First-principles data

Ruddlesden-Popper Sr2ZrO4 was studied in PBE, where its mean atomic volume equals 15.9 Å^3/atom.
Within PBE, K2NaMnF6 (potassium sodium manganese fluoride) (space group I4/mmm, #139) is found to have a mean atomic volume of 15.2 Å^3/atom.
intermetallic FeNi (space group Pm-3m, #221) was studied in PBEsol, where its mean atomic volume equals 11.1 Å^3/atom. In experiments on FeNi (P4/mmm), the volume is 11.49 Å³/atom (diffraction).
Within PBE+U, Mg2FeNbO6 (magnesium iron niobium oxide) (space group P2_1/m, #11) is found to have a mean atomic volume of 10.7 Å^3/atom.